Computed values

At the SevenNet-l3i5 (machine-learned potential) level, SbNiF6 (#148) (P = 3 GPa) shows a volume of 13.0 Å³ per atom. According to MACE-MPA-0 (machine-learned potential), BaRu3Cu2 intermetallic (#191) has an elastic constant C44 of 60.87 GPa, a Poisson's ratio (Hill average) of 0.329, a longitudinal speed of sound in a polycrystal of 4.389 km/s, a transverse speed of sound in a polycrystal of 2.218 km/s and an elastic Debye temperature of 282.6 K. At the PET-OMat-S (machine-learned potential) level, CoPd2IrGe8 (cobalt palladium iridium germanide) (#5) shows a volume of 16.8 Å³ per atom. According to PBEsol+U, Ba2MnO3 (P-3m1) has a largest spin moment on one atom of 4.654 μB. According to DFT (r2SCAN), Lu4CuIn3 intermetallic (#123) has a volume of 23.3 Å³ per atom. According to DFT-PBEsol, Cr6AlP (Pm-3) has a Poisson's ratio (Hill average) of 0.246, a longitudinal speed of sound in a polycrystal of 8.179 km/s, a transverse speed of sound in a polycrystal of 4.745 km/s and an elastic Debye temperature of 700.6 K. According to DFT-PBEsol, ordered Sr2.5Ca0.5Mg2 (#123) has a volume of 37.4 Å³ per atom. At the PET-OMAD-S (machine-learned potential) level, PbHgSeTe (P3m1) (remark: without LO-TO splitting) shows a top optical phonon of 144 cm⁻¹. At the TM level, Ti2VSSe5 (#156) shows a net moment of 0.12 μB per atom. At the r2SCAN+SOC level, V4Pt5Pd intermetallic (#123) shows a calculated band gap of 0.00 eV. According to DFT (r2SCAN), NbMoGa6 intermetallic (#123) has a bulk modulus of 140 GPa. At the HSE06+BSE level, Ge2H4O2SSe (#7) (P = 2 GPa) shows a refractive index at 589 nm with excitons of 2.360. At the DFT (r2SCAN) level, Ga (#166) (ε_biax = -1.5% in the (0001) plane) shows a volume of 21.1 Å³ per atom. In the lab, unstrained Ga (Cmcm) shows a volume of 18.68 Å³/atom (257 K, diffraction). At the DSH level, MgZnBiSbN4 (Pc) (+2% biaxial strain in the (001) plane, other dimensions held) shows a calculated smallest direct gap of 2.358 eV and a median energy of the optical transitions of 5.399 eV. According to DFT (r2SCAN), C40 TiSi2 (#180) (P = 1.5 GPa) has a density of states within about 0.2 eV of the Fermi level of 0.365 states/eV per atom. At the DFT-PBEsol level, CdHg3S3Se (R3m) shows a density of states within about 0.2 eV of the Fermi level of 0.422 states/eV per atom. At the HSE06+D3 level, GeF4 (#217) (remark: doubtful: two programs disagree under rev-vdW-DF2) shows a lattice constant a of 5.476 Å, a mean distance to the nearest neighbour of 1.690 Å, a shortest distance from Ge to its first shell of neighbours of 1.690 Å and a longest distance from Ge to its first shell of neighbours of 1.690 Å. In experiments on it, a = 5.485 Å (diffraction). According to DFT (r2SCAN), LaY2Co4Pb2 intermetallic (#12) has a density of 8.339 g/cm³, a mean distance to the nearest neighbour of 2.569 Å, a lattice constant a of 10.53 Å, a lattice constant b of 4.214 Å, a lattice constant c of 8.696 Å and a β of the conventional cell of 94.04 °. At the MS1 level, Pd4NiCoSn2 intermetallic (#47) shows a density of states within about 0.2 eV of the Fermi level of 0.305 states/eV per atom, a spin polarisation near the Fermi level of -20.54 % and a largest spin moment on one atom of 1.639 μB. According to PET-MAD-S 1.6 (machine-learned potential), V2CoIrSi2 (vanadium cobalt iridium silicide) (#115) (-1% [110] uniaxial strain) has a volume of 14.3 Å³ per atom. According to mBJ, K2BaMnV2O8 (#164) (ε_biax = -2% in the (11-20) plane) has a calculated band gap of 2.19 eV. At the r2SCAN-L level, LiMoPO (Pmma) shows a density of states within about 0.4 eV of the Fermi level of 0.594 states/eV per atom. According to OFR2, Sc2Sb (scandium antimonide) (#129) has a density of states within about 0.2 eV of the Fermi level of 0.873 states/eV per atom. At the PET-OMat-S (machine-learned potential) level, SrPdNiBiSb (#129) (remark: without LO-TO splitting) shows a top optical phonon of 211 cm⁻¹. At the LDA (VWN) level, Ag6CdGa intermetallic (#123) (constrained to the Ag6ZnGa lattice) shows a density of states within about 0.2 eV of the Fermi level of 0.311 states/eV per atom. At the vdW-DF-C09 level, PdSn4 intermetallic (#68) (+3% [100] uniaxial strain) shows a volume of 24.6 Å³ per atom. Measurements on unstrained PdSn4 (Ccce) find a volume of 23.55 Å³/atom (diffraction). According to DFT-PBEsol, Fe2Ni5Pd5 intermetallic (#47) (Pmmm ordering, 33% unlike pairs) has a net moment of 0.90 μB per atom. At the DFT-PBEsol level, Au3POSe3 (#8) shows an energy of formation of -0.16 eV per atom. At the DFT (r2SCAN) level, Ta (#227) shows a density of 16.18 g/cm³, a mean distance to the nearest neighbour of 2.856 Å, a lattice constant a of 7.638 Å and a shortest distance from Ta to another atom of 2.701 Å. As measured, Ta (Im-3m) has a density of 16600 kg/m³ (at STP). At the rVV10 level, CTe2 (#60) (ε_biax = -0.8% in the (001) plane) shows a hole mass (harmonic mean over directions) of 0.275 m_e, an energy relative to the unstrained cell of 0.250 meV/atom and a mean in-plane stress, positive in tension of -0.150 GPa. At the rVV10 level, C26H10F4S4 (#14) (P = 0.5 GPa) shows a calculated band gap of 1.84 eV. At the DFT (r2SCAN) level, Zr2NbGe2 (P4/mbm) shows a density of 7.545 g/cm³, a mean distance to the nearest neighbour of 2.658 Å, a lattice constant a of 6.983 Å, a lattice constant c of 3.797 Å and a mean distance from the Zr site to its 6 nearest neighbours of 2.813 Å.